Formula, Symmetry, System, measured, Theory, Result
titanium disulfide (TiS₂), -, 2D sheet, -, LDA, lattice parameter a 3.316 angstrom; geometric thickness (center to center of the outermost atoms) 2.845 angstrom
HfNi2Sb, P63/mmc, -, -, r²SCAN, lattice parameter a 4.173 angstrom; length of lattice vector c 8.224 angstrom; theoretical density 11.18 g/cm3; average distance from each atom to its closest neighbor 2.573 angstrom; closest atom–atom distance 2.519 angstrom
rhombohedral GaBSb₂, R3m, -, -, GGA-PBE, lattice parameter a 4.050 angstrom; length of lattice vector c 20.22 angstrom; theoretical density 5.620 g/cm3; average distance from each atom to its closest neighbor 2.403 angstrom; closest atom–atom distance 2.299 angstrom
monoclinic Al₂In₃P₄As, Cm, "Zn atom occupying an In lattice site (Zn_In) (site 2 of 3), 1 in 9", -, GGA-PBEsol, lattice parameter a 13.40 angstrom; lattice constant b 4.005 angstrom; length of lattice vector c 9.916 angstrom; average distance from the impurity site to the 4 nearest atoms 2.383 angstrom; per-atom volume change ΔV/V_0 -1.705 %
orthorhombic Cs₄HFI₂, Cmmm, "Cl atom occupying a F lattice site (Cl_F), 1 in 4", -, GGA-PBE, lattice parameter a 12.54 angstrom; lattice constant b 13.01 angstrom; length of lattice vector c 4.382 angstrom; average distance from the impurity site to the 4 nearest atoms 3.311 angstrom; per-atom volume change ΔV/V_0 2.172 %
orthorhombic cadmium selenide (CdSe), Cmc2₁, "As atom occupying a Se lattice site (As_Se), under -0.8% of biaxial strain in the (11-20) plane, 6.25% As", -, GGA-PBEsol, lattice parameter a 4.328 angstrom; lattice constant b 7.402 angstrom; length of lattice vector c 6.975 angstrom; average distance from the impurity site to the 4 nearest atoms 2.566 angstrom; per-atom volume change ΔV/V_0 -0.142 %
rock-salt lead selenide, Fm3̄m, -, "a = 6.12 Å (cubic, 298 K), density 8.15 g/cm³ (300 K)", GGA-PBEsol, lattice parameter a 6.097 angstrom; theoretical density 8.385 g/cm3; average distance from each atom to its closest neighbor 3.049 angstrom; mean interatomic distance between lead and its 6 nearest neighbouring atoms 3.049 angstrom
tetragonal MoRe₃O₁₂, P4/mmm, -, -, r²SCAN, lattice parameter a 7.545 angstrom; length of lattice vector c 3.769 angstrom
orthorhombic gold (Au), Cmcm, "substitutional Ag (Ag_Au), under +0.8% of biaxial strain in the (11-20) plane, 6.25% Ag", -, GGA-PBE, lattice parameter a 2.892 angstrom; lattice constant b 5.101 angstrom; length of lattice vector c 4.912 angstrom; average distance from the impurity site to the 12 nearest atoms 2.944 angstrom; per-atom volume change ΔV/V_0 0.728 %
monoclinic ordered Ta₀.₃₇₅Nb₀.₆₂₅N, Pm, "Bi atom occupying a Nb lattice site (Bi_Nb) (site 1 of 5), 1 in 10", -, GGA-PBEsol, lattice parameter a 5.166 angstrom; lattice constant b 5.584 angstrom; length of lattice vector c 5.958 angstrom; average distance from the impurity site to the 6 nearest atoms 2.394 angstrom; per-atom volume change ΔV/V_0 2.891 %
SnSiGe2, R3m, -, -, GGA-PBEsol, lattice parameter a 4.122 angstrom; length of lattice vector c 20.26 angstrom
monoclinic beryllium bromide (BeBr₂), C2/c, -, -, PBE+D3(BJ), lattice parameter a 7.794 angstrom; lattice constant b 10.45 angstrom; length of lattice vector c 5.502 angstrom
CdI2-type magnesium iodide, -, -, "a = 4.15, c = 6.89 Å (CdI2 type (C6)), density 4.43 g/cm³ (298 K)", r²SCAN+D3(BJ), lattice parameter a 4.149 angstrom; length of lattice vector c 6.900 angstrom; theoretical density 4.488 g/cm3; average distance from each atom to its closest neighbor 2.917 angstrom; average interlayer spacing 6.901 angstrom
Cd3ZnTe4, P-43m, "Se substituting for Te, 1 in 16", -, GGA-PBE, lattice parameter a 6.460 angstrom; average distance from the impurity site to the 4 nearest atoms 2.668 angstrom; per-atom volume change ΔV/V_0 -1.214 %
Sb2Se2Te, R3m, "Cl substituting for Te, under +2% of biaxial strain in the (0001) plane, 1 in 7", -, PBE+D3(BJ), lattice parameter a 4.189 angstrom; length of lattice vector c 27.92 angstrom; average distance from the impurity site to the 3 nearest atoms 2.938 angstrom; per-atom volume change ΔV/V_0 -0.331 %
cubic cesium calcium bromide, -, -, a = 5.69 Å; CsCaBr3 (Pm-3m): density 3.72 g/cm³ (Eu2+-doped), GGA-PBE, lattice parameter a 5.770 angstrom; theoretical density 3.567 g/cm3; average distance from each atom to its closest neighbor 3.124 angstrom; mean interatomic distance between bromine and its 2 nearest neighbouring atoms 2.885 angstrom
Te11Se, P1, -, -, GGA-PBEsol, lattice parameter a 5.905 angstrom; lattice constant b 8.583 angstrom; length of lattice vector c 8.583 angstrom
monoclinic H₂Mg₂SiO₅, Cm, -, -, GGA-PBEsol, lattice parameter a 9.885 angstrom; lattice constant b 10.79 angstrom; length of lattice vector c 5.043 angstrom
2H-SiC, P63mc, -, "a = 3.08 Å (2H, approximate value), density 3.2 g/cm³ (2H wurtzite, single crystal, X-ray density, X-ray diffraction)", GGA-PBEsol, lattice parameter a 3.078 angstrom; length of lattice vector c 5.051 angstrom; theoretical density 3.214 g/cm3; average distance from each atom to its closest neighbor 1.884 angstrom; d_min (non-H atoms only) 1.884 angstrom
hexagonal Sc₂OSSe, P6₃mc, -, -, GGA-PBEsol, lattice parameter a 3.545 angstrom; length of lattice vector c 15.95 angstrom
monoclinic GeSi₅, P2₁/m, -, -, r²SCAN, lattice parameter a 5.465 angstrom; lattice constant b 3.873 angstrom; length of lattice vector c 11.62 angstrom; theoretical density 2.877 g/cm3; average distance from each atom to its closest neighbor 2.358 angstrom; lattice angle β of the conventional cell 90.00 degrees
tetragonal mercury chromium sulfide (HgCr₂S₄), I4₁/amd, "Cu atom occupying a Hg lattice site (Cu_Hg), 1 in 4", -, GGA-PBEsol, lattice parameter a 7.095 angstrom; length of lattice vector c 10.07 angstrom; average distance from the impurity site to the 4 nearest atoms 2.293 angstrom; per-atom volume change ΔV/V_0 -3.452 %
gray arsenic, R3̄m, -, "a = 3.768, c = 10.574 Å (arsenic type), density 5.73 g/cm³ (grey, 293 K)", GGA-PBE, lattice parameter a 3.815 angstrom; length of lattice vector c 10.79 angstrom; theoretical density 5.489 g/cm3; average distance from each atom to its closest neighbor 2.554 angstrom; mean interatomic distance between arsenic and its 3 nearest neighbouring atoms 2.554 angstrom
rhombohedral ordered Ta₀.₆Nb₀.₄C, R3̄m, -, -, GGA-PBEsol, lattice parameter a 3.143 angstrom; length of lattice vector c 38.50 angstrom
8H-zinc sulfide, -, "Se atom occupying a S lattice site (Se_S) (site 1 of 4), 1 in 24", -, GGA-PBE, lattice parameter a 3.857 angstrom; length of lattice vector c 25.22 angstrom; average distance from the impurity site to the 4 nearest atoms 2.450 angstrom; per-atom volume change ΔV/V_0 0.645 %
Sn2GeSeTe2, P3m1, "Bi substituting for Te (6-fold site), 12.5% Bi", -, r²SCAN, lattice parameter a 4.263 angstrom; length of lattice vector c 11.29 angstrom; average distance from the impurity site to the 6 nearest atoms 3.158 angstrom; per-atom volume change ΔV/V_0 -0.552 %
rhombohedral Ga₂In₂PAs₃, R3m, -, -, GGA-PBEsol, lattice parameter a 4.117 angstrom; length of lattice vector c 40.43 angstrom
double perovskite Cs2NaScCl6, Fm-3m, "La substituting for Sc, 1 in 4", -, GGA-PBEsol, lattice parameter a 10.55 angstrom; average distance from the impurity site to the 6 nearest atoms 2.707 angstrom; per-atom volume change ΔV/V_0 4.324 %
orthorhombic ordered Ga₀.₂Al₀.₈As, Imm2, -, -, GGA-PBEsol, lattice parameter a 4.019 angstrom; lattice constant b 20.08 angstrom; length of lattice vector c 5.672 angstrom; theoretical density 4.007 g/cm3; average distance from each atom to its closest neighbor 2.458 angstrom; closest atom–atom distance 2.456 angstrom
tetragonal AlZnMn₂, P4/mmm, -, -, GGA-PBEsol, lattice parameter a 2.701 angstrom; length of lattice vector c 6.973 angstrom; theoretical density 6.600 g/cm3; average distance from each atom to its closest neighbor 2.585 angstrom; closest atom–atom distance 2.585 angstrom
rhombohedral AlGa₂In₂P₅, R3m, "Si atom occupying a P lattice site (Si_P) (next to 1 Ga and 3 In), 20% Si", -, GGA-PBE, lattice parameter a 3.983 angstrom; length of lattice vector c 50.67 angstrom; average distance from the impurity site to the 4 nearest atoms 2.577 angstrom; per-atom volume change ΔV/V_0 0.797 %
tetragonal In₂CaSi₂, P4mm, "Mg atom occupying an In lattice site (Mg_In), 25% Mg", -, r²SCAN, lattice parameter a 4.310 angstrom; length of lattice vector c 7.361 angstrom; average distance from the impurity site to the 10 nearest atoms 3.021 angstrom; per-atom volume change ΔV/V_0 -1.859 %